Simulation summary

Task: estimate the PBEsol+DMFT result for InPd2Pt3 in Fddd, orthorhombic (at a pressure of 5 GPa).
Answer: calculated E_gap 0.00 eV

In experiments on BaAl2O4 (P63), the optical gap is 6.5 eV (roughly, at 10 K, by ultraviolet excitation spectroscopy, on a powder).
Task: estimate the PBE0 result for BaAl2O4 in P6322 (-1.2% biaxial strain in the (0001) plane).
Answer: calculated E_gap 6.45 eV